When a bromine dopant on a chlorine site (BrCl) in trigonal BiCoTlCl₆ (space group P312, No. 149) (1 out of 18) is calculated with HISS, the calculated widest gap near the Fermi level is 4.696 eV, the calculated gap between filled and empty levels is 4.696 eV, the net spin moment of the cell is 9 μB and the largest spin moment on one atom is 2.770 μB.
When monoclinic Bi₂Sr₄O (space group P2₁/m, No. 11) is calculated with sX-LDA, the calculated widest gap near the Fermi level is 0.226 eV and the calculated gap between filled and empty levels is 0.226 eV.
When HfGe2Si3N8 (space group R-3m) is calculated with HSE, the calculated widest gap near the Fermi level is 2.337 eV and the calculated gap between filled and empty levels is 2.337 eV.
We ran r²SCAN on N substituting for S (site 2 of 3) in Pb2SSe (space group Pm) (1 in 6) and found that its calculated widest gap near the Fermi level is 0.464 eV and its calculated gap between filled and empty levels is 0.000 eV. When undoped PbS0.5Se0.5 (alloy, Fm-3m) is measured, the band gap is 0.33 eV (300 K).
We ran DSH on P substituting for O (3-fold site) in Bi12SnO20 (space group I23) (1 in 20) (remark: doubtful) and found that its calculated widest gap near the Fermi level is 1.710 eV. In experiments on undoped Bi12SnO20 (I23), the band gap is 2.86 eV (powder, 295 K, diffuse reflectance).
When zinc-blende MgTe is calculated with evGW@r2SCAN, the calculated widest gap near the Fermi level is 4.056 eV and the calculated gap between filled and empty levels is 4.056 eV. When it is measured, the band gap is 3.6 eV.
When Ti substituting for In in In2Ga2PAs3 (space group Amm2) (1 in 8) is calculated with HSE, the calculated widest gap near the Fermi level is 1.096 eV, the calculated gap between filled and empty levels is 1.096 eV, the net spin moment of the cell is 1 μB and the largest spin moment on one atom is 0.873 μB.
We ran r2SCANh on monoclinic Zn₂Sr₂As₃ (space group C2/m, No. 12) and found that its calculated widest gap near the Fermi level is 0.781 eV and its calculated gap between filled and empty levels is 0.781 eV.
When a neutral potassium interstitial (Kᵢ) in trigonal CoAgK₂H₆ (space group P3̄m1, No. 164) (supercell size: 30 atoms) is calculated with HSE, the calculated widest gap near the Fermi level is 3.133 eV and the calculated gap between filled and empty levels is 0.000 eV.
When trigonal Al₃Ga₂ScN₆ (space group P3m1, No. 156) is calculated with GW (G0W0@HSE06), the calculated widest gap near the Fermi level is 4.492 eV and the calculated gap between filled and empty levels is 4.492 eV.
When a bismuth dopant on a selenium site (BiSe) in tetragonal Li₂KSbSe₄ (space group I4̄2m, No. 121) (1 out of 16) is calculated with HSE, the calculated widest gap near the Fermi level is 1.324 eV and the calculated gap between filled and empty levels is 0.000 eV.
We ran r²SCAN on neutral boron on the gallium site (BGa) (site 1 of 3) in trigonal Al₂Ga₃BAs₆ (space group P3m1, No. 156) (supercell size: 48 atoms) and found that its calculated widest gap near the Fermi level is 0.333 eV and its calculated gap between filled and empty levels is 0.333 eV.
When rhombohedral GeBi₂Te₄ (space group R3̄m, No. 166) is calculated with HSE, the calculated widest gap near the Fermi level is 1.046 eV and the calculated gap between filled and empty levels is 1.046 eV. As measured, it has a band gap of 0.2 eV.
We ran optB88-vdW on 4H-SnS₂ and found that its calculated widest gap near the Fermi level is 0.799 eV and its calculated gap between filled and empty levels is 0.799 eV. In the lab, it shows a band gap of 2.22 eV (4-layer polytype, optical absorption).
When monoclinic GaTe (space group C2/m, No. 12) is calculated with HSE06+D3(BJ), the calculated widest gap near the Fermi level is 1.536 eV and the calculated gap between filled and empty levels is 1.536 eV. Experimentally, GaTe (C2/m) has a band gap of 1.66 eV (monoclinic layered, photoluminescence).
We ran HSE on an antimony dopant on a manganese site (SbMn) in λ-MnO₂ (1 out of 8) (remark: not the ground state) and found that its calculated widest gap near the Fermi level is 2.670 eV, its calculated gap between filled and empty levels is 0.000 eV, its net spin moment of the cell is 20 μB and its largest spin moment on one atom is 2.932 μB. In experiments on undoped MnO2 (β), the band gap is 0.26 eV (thermal gap from intrinsic conduction, intrinsic conductivity vs temperature).
We ran GGA-PBEsol on a zinc dopant on a gallium site (ZnGa) in perovskite GaYO₃ (space group Pnma, No. 62) (1 out of 8) and found that its calculated widest gap near the Fermi level is 3.709 eV and its calculated gap between filled and empty levels is 0.000 eV.
We ran HSEsol on wurtzite-stannite HgCu₂SiS₄ and found that its calculated widest gap near the Fermi level is 1.729 eV and its calculated gap between filled and empty levels is 1.729 eV.
When a silicon dopant on a nitrogen site (SiN) (next to 1 Al and 3 Ga) in orthorhombic ordered Ga₀.₇₅Al₀.₂₅N (space group Pmm2, No. 25) (1 out of 16) is calculated with GGA-PBEsol, the calculated widest gap near the Fermi level is 0.620 eV and the calculated gap between filled and empty levels is 0.000 eV. Experimentally, Ga0.75Al0.25N (alloy, P63mc) has a band gap of 3.95 eV (film, 106 nm, 300 K, spectroscopic ellipsometry).
When a neutral vacancy on the sulfur sublattice (VS) (site 2 of 3) in hexagonal ordered W₀.₇₅Mo₀.₂₅S₁.₅Se₀.₅ (space group P6̄m2, No. 187) (supercell size: 36 atoms) is calculated with TPSSh, the calculated widest gap near the Fermi level is 0.574 eV and the calculated gap between filled and empty levels is 0.574 eV.
We ran HSE on cotunnite HfO₂ and found that its calculated widest gap near the Fermi level is 4.978 eV and its calculated gap between filled and empty levels is 4.978 eV. Experiment gives HfO2 (phase not stated) a band gap of 6.0 eV (gate dielectric).
When orthorhombic PdRb₂Cl₃I (space group Amm2, No. 38) is calculated with PBE0 (remark: doubtful), the calculated widest gap near the Fermi level is 3.032 eV.
When FeSO4F (space group C2/c) is calculated with HSE (remark: not the ground state), the calculated widest gap near the Fermi level is 3.408 eV, the calculated gap between filled and empty levels is 3.408 eV and the largest spin moment on one atom is 4.254 μB. When it is measured, the ordered moment is 4.32 μB (for Fe, at 2 K, by neutron diffraction).
We ran HSE on In substituting for Ga (site 1 of 4) in Ga2AlAsSb2 (space group Pm) (1 in 8) and found that its calculated widest gap near the Fermi level is 0.525 eV and its calculated gap between filled and empty levels is 0.525 eV.
When a neutral vacancy on the hafnium sublattice (VHf) in orthorhombic HfLa₂O₅ (space group Cmcm, No. 63) (supercell size: 48 atoms) is calculated with HSE, the calculated widest gap near the Fermi level is 2.419 eV, the calculated gap between filled and empty levels is 1.361 eV, the net spin moment of the cell is 4 μB and the largest spin moment on one atom is 0.870 μB.
We ran HSE on orthorhombic Li₅NBr₂ (space group Immm, No. 71) and found that its calculated widest gap near the Fermi level is 3.335 eV and its calculated gap between filled and empty levels is 3.335 eV.
When neutral copper at an interstitial site (Cuᵢ) in trigonal ordered Ga₀.₂₅Al₀.₇₅P₀.₂₅As₀.₇₅ (space group P3m1, No. 156) (supercell size: 32 atoms) is calculated with HSE, the calculated widest gap near the Fermi level is 0.992 eV and the calculated gap between filled and empty levels is 0.000 eV.
When tetragonal Mg₄RbP₂As (space group P4/mmm, No. 123) is calculated with HSE, the calculated widest gap near the Fermi level is 1.802 eV and the calculated gap between filled and empty levels is 1.802 eV.
When trigonal ordered Sn₀.₅Ge₀.₅Se (space group P3m1, No. 156) is calculated with DFT-LDA, the calculated widest gap near the Fermi level is 0.245 eV and the calculated gap between filled and empty levels is 0.245 eV.
When a neutral H interstitial in GaAl5Sb6 (space group R3) (48-atom cell) is calculated with HSE (remark: doubtful: the k-mesh, or the interpolation on it, may be too coarse), the calculated widest gap near the Fermi level is 1.188 eV.
We ran PBEsol+D3 on a chlorine dopant on a bromine site (ClBr) (4-fold site) in orthorhombic PbCsBr₃ (space group Cmcm, No. 63) (1 out of 18) and found that its calculated widest gap near the Fermi level is 2.787 eV and its calculated gap between filled and empty levels is 2.787 eV.
We ran HSE on N substituting for O (site 1 of 3) in B-V2O5 (space group C2/c) (5% N) and found that its calculated widest gap near the Fermi level is 1.965 eV, its calculated gap between filled and empty levels is 1.965 eV, its net spin moment of the cell is 1 μB and its largest spin moment on one atom is 0.869 μB. Measurements on undoped V2O5 (Pmmn) find a band gap of 2.35 eV.